Computed values

Crystal  Space group  Case  Functional  Remark  Result  experimental value
AgTl2CrCl6  C2/m  In substituting for Tl, 1 in 8  HSE06  -  calculated largest spacing between adjacent energy levels near the Fermi level 2.349 eV; calculated HOMO-LUMO gap 2.349 eV; net spin magnetisation per cell 12 Bohr magnetons; highest spin moment of any atom 2.890 Bohr magnetons  -
rhombohedral In₂Al₃N₅  R3m, no. 160  -  HSE06  -  calculated largest spacing between adjacent energy levels near the Fermi level 2.118 eV; calculated HOMO-LUMO gap 2.118 eV  -
BaB2SnO6  R-3  V substituting for Sn, 1 in 4  HSE06  doubtful  calculated largest spacing between adjacent energy levels near the Fermi level 3.109 eV  -
t-Se  -  point defect Al_Se, 5.56% Al substitution  HSE06+D3(BJ)  -  calculated largest spacing between adjacent energy levels near the Fermi level 0.613 eV; calculated HOMO-LUMO gap 0.000 eV  undoped Se (grey (trigonal), P3121): band gap 1.8 eV
cubic NaAg₃S₂  Fd3̄m, no. 227  -  LMBJ  -  calculated largest spacing between adjacent energy levels near the Fermi level 2.091 eV; calculated HOMO-LUMO gap 2.091 eV  -
orthorhombic CuSiO₃  Pmma, no. 51  -  evGW@r2SCAN  not the ground state; doubtful  calculated largest spacing between adjacent energy levels near the Fermi level 6.386 eV  CuSiO3 (dehydrated dioptase, R-3): band gap 3.52 eV (powder, 300 K, UV-VIS reflectance)
Hf2PtS4Se2  P3m1  -  HSE06+D3(BJ)  -  calculated largest spacing between adjacent energy levels near the Fermi level 0.772 eV; calculated HOMO-LUMO gap 0.772 eV  -
orthorhombic Zr₂I₅Cl  Amm2, no. 38  point defect Te_I (site 2 of 3), 20% Te substitution  HSE06+D3(BJ)  doubtful: the run may have ended in a false, metastable or unconverged electronic or spin state  calculated largest spacing between adjacent energy levels near the Fermi level 0.326 eV; calculated HOMO-LUMO gap 0.000 eV; net spin magnetisation per cell 0.000 Bohr magnetons; highest spin moment of any atom 0.000 Bohr magnetons  -
triclinic CsAg₃Br₆  P1, no. 1  point defect V_Br⁰ (site 6 of 6), 30-atom supercell  PBEsol  -  calculated largest spacing between adjacent energy levels near the Fermi level 1.501 eV; calculated HOMO-LUMO gap 0.000 eV  -
rhombohedral YZnAsO  R3̄m, no. 166  -  LDA  -  calculated largest spacing between adjacent energy levels near the Fermi level 0.638 eV; calculated HOMO-LUMO gap 0.638 eV  YZnAsO (P4/nmm): band gap 1.9 eV (optical)
monoclinic CaBi₂O₄  C2/m, no. 12  -  vdW-DF2  -  calculated largest spacing between adjacent energy levels near the Fermi level 1.685 eV; calculated HOMO-LUMO gap 1.685 eV  -
orthorhombic CdZn₄O₅  Imm2, no. 44  point defect S_O (next to 2 Cd and 2 Zn), 1/15 substitution  GW (G0W0@r2SCAN)  -  calculated largest spacing between adjacent energy levels near the Fermi level 1.431 eV; calculated HOMO-LUMO gap 1.431 eV  -
hexagonal BaAl₂O₄  P6₃22, no. 182  point defect Fe_Al, 8.33% Fe substitution  HSE06  -  calculated largest spacing between adjacent energy levels near the Fermi level 4.886 eV; calculated HOMO-LUMO gap 4.886 eV; net spin magnetisation per cell 5 Bohr magnetons; highest spin moment of any atom 4.095 Bohr magnetons  BaAl2O4 (P63): optical gap 6.5 eV (roughly, at 10 K, by ultraviolet excitation spectroscopy, on a powder)
Cu2ZnSiS2Se2  Fmm2  B substituting for Si, 1 in 4  HSE06  -  calculated largest spacing between adjacent energy levels near the Fermi level 2.040 eV; calculated HOMO-LUMO gap 0.000 eV  -
wolframite-type MgWO4  P2/c  Zr substituting for W, 1 in 4  DSH  doubtful  calculated largest spacing between adjacent energy levels near the Fermi level 3.694 eV  undoped MgWO4 (wolframite, P2/c): band gap 4.06 eV (direct, optical absorption)
orthorhombic BaYAgS₂Se  Cmcm, no. 63  point defect As_Se, 1/6 substitution  HSE06  -  calculated largest spacing between adjacent energy levels near the Fermi level 1.691 eV; calculated HOMO-LUMO gap 0.000 eV  -
tetragonal Mg₂AgAlTe₄  I4̄2m, no. 121  point defect Cd_Al, 1/5 substitution  PBEsol  -  calculated largest spacing between adjacent energy levels near the Fermi level 1.587 eV; calculated HOMO-LUMO gap 0.000 eV  -
monoclinic Mg₂CdZn₄O₇  Cm, no. 8  point defect Fᵢ⁰, 28-atom supercell  r2SCAN  -  calculated largest spacing between adjacent energy levels near the Fermi level 1.740 eV; calculated HOMO-LUMO gap 0.000 eV  -
cubic BaSnO3  Pm-3m  Si substituting for Sn, 1 in 8  PBEsol  -  calculated largest spacing between adjacent energy levels near the Fermi level 0.675 eV; calculated HOMO-LUMO gap 0.675 eV  undoped BaSnO3 (perovskite, Pm-3m): band gap 3.1 eV
Zn8SSe4Te3  Pm  neutral Te vacancy (site 2 of 3), 32-atom cell  DSH  -  calculated largest spacing between adjacent energy levels near the Fermi level 1.883 eV; calculated HOMO-LUMO gap 1.883 eV  -
triclinic GaSH  P1, no. 1  -  GW (G0W0@r2SCAN)  -  calculated largest spacing between adjacent energy levels near the Fermi level 3.635 eV; calculated HOMO-LUMO gap 3.635 eV  -
GeBi4Te7  P-3m1  Nb substituting for Bi (site 2 of 2), 1 in 12  PBEsol  -  calculated largest spacing between adjacent energy levels near the Fermi level 0.283 eV; calculated HOMO-LUMO gap 0.000 eV  undoped GeBi4Te7 (P-3m1): band gap 0.22 eV (0 K)
triclinic Zn₁₃Fe₂S₆Se₉  P1, no. 1  closely spaced dopants  r2SCAN  doubtful: the cell isn't fully relaxed  calculated largest spacing between adjacent energy levels near the Fermi level 0.711 eV; calculated HOMO-LUMO gap 0.711 eV  -
triclinic Cs₃Li₃Fe₃AsS₅  P1̄, no. 2  closely spaced dopants  PBEsol0  -  calculated largest spacing between adjacent energy levels near the Fermi level 1.293 eV; calculated HOMO-LUMO gap 1.293 eV; net spin magnetisation per cell 24 Bohr magnetons; highest spin moment of any atom 3.548 Bohr magnetons  -